| Formula | Symmetry | System | Functional | Remark | Result | measured |
|---|---|---|---|---|---|---|
| CoAl₂O₄ spinel | - | neutral Al on the Co site (AlCo), 56-atom host supercell, chemical potentials taken from the elemental phases | WC | doubtful: it includes the strain energy of another functional's geometry | defect formation energy -3.89 eV | - |
| tetragonal Co₂B | I4/mcm | (101) surface plane, d_slab = 6.4 Å | DFT (PBEsol) | - | density of states within about 0.2 eV of the Fermi level 1.229 states/eV per atom; spin polarisation near the Fermi level -59.29 %; largest spin moment on one atom 1.266 μB | - |
| tetragonal TlAlF₄ | I4/mcm | Zn-on-Al substitution (ZnAl), 1/4 substitution | RPBE | doubtful: the moment doesn't fit the electron count, so bands are partly filled on this k-mesh | net spin moment of the cell 0.697 μB; largest spin moment on one atom 0.079 μB | - |
| TaWS3Se | P3m1 | Sb substituting for Se, 1 in 4 | SevenNet-0 (machine-learned potential) | doubtful: it includes the strain energy of another functional's geometry | substitution energy 1.05 eV | - |
| HfZrAl6 | Cmcm | - | r2SCAN meta-GGA | - | density 5.267 g/cm³; mean distance to the nearest neighbour 2.817 Å; lattice constant a 5.637 Å; lattice constant b 17.13 Å; lattice constant c 5.638 Å; mean distance from Zr to its 12 nearest neighbours 2.892 Å | - |
| monoclinic BiSb₃Se₃Te₃ | Cm | two-dimensional crystal, 1-layer-thick film | rev-vdW-DF2 | - | electron affinity 4.81 eV | - |
| CdZnS2 | R3m | (11-20) surface, 3.9 Å film | DFT-LDA | - | electron affinity 3.75 eV | - |
| monoclinic TiMo₂WGe₈ | Pm | - | DFT (PBEsol) | - | density 8.862 g/cm³; mean distance to the nearest neighbour 2.586 Å; lattice constant a 6.375 Å; lattice constant b 3.417 Å; lattice constant c 8.643 Å; β of the conventional cell 90.05 ° | - |
| trigonal TaW₃Se₄Te₄ | P3m1 | Br-on-Te substitution (BrTe) (site 2 of 4), 1/12 substitution | rVV10 | - | substitution energy 0.41 eV | - |
| rhombohedral Ga₂AlInO₆ | R3 | - | DFT (PBE) | - | static permittivity 15.0 | - |
| cubic Li₃TlTe₃ | Pm3̄m | Cd-on-Tl substitution (CdTl), 1/4 substitution | r2SCAN meta-GGA | doubtful | density of states within about 0.4 eV of the Fermi level 0.385 states/eV per atom | - |
| hexagonal CaAuAs | P6₃/mmc | neutral As vacancy (VAs), 24-atom host supercell, chemical potentials taken from the elemental phases | MACE-MPA-0 (machine-learned potential) | - | defect formation energy 1.86 eV | - |
| 1T-CrTe₂ | - | - | rev-vdW-DF2 | - | density of states within about 0.4 eV of the Fermi level 0.521 states/eV per atom; spin polarisation near the Fermi level 47.85 %; largest spin moment on one atom 2.679 μB | - |
| rhombohedral Hf₂Ti₂P₃ | R3 | neutral Hf vacancy (VHf) (next to 6 P and 3 Ti), 28 atoms/cell | DFT (PBE) | - | density of states within about 0.4 eV of the Fermi level 0.582 states/eV per atom | - |
| YNbN2S | P-6m2 | (11-20) surface, 5.5 Å film | DFT (PBEsol) | - | calculated smallest direct gap 1.079 eV | - |
| hexagonal CoPd | P6̄m2 | (112̄0) surface plane, d_slab = 5.3 Å | DFT (PBEsol) | - | mean distance to the nearest neighbour 2.406 Å; distance between the film's outermost nuclei 4.111 Å; shortest distance between two atoms 2.306 Å | - |
| orthorhombic Ta₂WMoS₈ | Pmm2 | - | PBE+D3(BJ) | - | lattice constant a 3.233 Å; lattice constant b 11.96 Å; lattice constant c 5.608 Å | - |
| tetragonal FeNi₅Ga₂N₂ | I4/mmm | - | DFT-LDA | - | density of states within about 0.4 eV of the Fermi level 0.559 states/eV per atom; spin polarisation near the Fermi level -6.28 %; largest spin moment on one atom 1.830 μB | - |
| tetragonal Co₂PtAl | I4/mmm | (100) surface plane, d_slab = 3.6 Å | DFT (PBEsol) | - | net moment 0.80 μB per atom | - |
| rhombohedral YLuSc₂O₆ | R3 | - | DFT (PBEsol) | - | density 5.667 g/cm³; mean distance to the nearest neighbour 2.112 Å; lattice constant a 5.590 Å; lattice constant c 14.61 Å; mean distance from Sc to its 6 nearest neighbours 2.133 Å; mean distance from Lu to its 6 nearest neighbours 2.213 Å | - |
| beta-Ga₂O₃ | - | (001) surface plane, d_slab = 5.7 Å | SevenNet-l3i5 (machine-learned potential) | - | surface energy 0.67 J/m² | - |
| orthorhombic ZnSnPAs | Pmm2 | Cd-on-Zn substitution (CdZn), 1/8 substitution | PBE+D3(BJ) | - | calculated gap between filled and empty levels 0.000 eV | - |
| monoclinic TaNbN₂ | Cm | neutral Nb vacancy (VNb) (site 1 of 2), 24-atom host supercell, chemical potentials taken from the elemental phases | r2SCAN meta-GGA | - | defect formation energy 3.52 eV | - |
| monoclinic HfSi₃O₈ | C2/m | N-on-O substitution (NO) (site 1 of 3), 12.5% N doping | DFT (PBEsol) | - | net spin moment of the cell 1 μB; largest spin moment on one atom 0.617 μB | - |
| orthorhombic Cd₄S₃Se | Amm2 | - | DFT (PBE) | - | density 4.819 g/cm³; mean distance to the nearest neighbour 2.580 Å; lattice constant a 4.237 Å; lattice constant b 8.479 Å; lattice constant c 11.99 Å; mean distance from Cd to its 4 nearest neighbours 2.596 Å | - |
| orthorhombic Pb₃SSe₂ | Immm | (100) surface plane, d_slab = 8.5 Å | MACE-MPA-0 (machine-learned potential) | - | surface energy 0.21 J/m² | - |
| rhombohedral CrBr₃ | R3̄ | - | DFT-LDA | - | volume 24.0 Å³ per atom | volume 25.74 Å³/atom (diffraction) |
| trigonal MgSnPbBr₆ | P312 | - | DFT (PBEsol) | - | mean electronic relative permittivity 5.254; long-wavelength refractive index (mean over directions) 2.292 | - |
| alpha-SnS | Pnma | (010) surface plane, d_slab = 6.0 Å | DFT (PBE) | - | mean distance to the nearest neighbour 2.508 Å; distance between the film's outermost nuclei 3.795 Å; shortest distance between two atoms 2.422 Å | - |
| ZrNCl | R-3m | Br substituting for Cl, 1 in 8 | MACE-MPA-0+D3(BJ) (machine-learned potential) | - | substitution energy 0.39 eV | - |
| trigonal InGaSe₂ | P3m1 | two-dimensional crystal, 1-layer-thick film | r2SCAN+D4 | doubtful | ionization potential 6.30 eV | - |
| rhombohedral Mn₂Co₄TlGa | R3̄m | Fe-on-Mn substitution (FeMn), 1/8 substitution | r2SCAN meta-GGA | doubtful: it includes the strain energy of another functional's geometry | substitution energy -0.08 eV | - |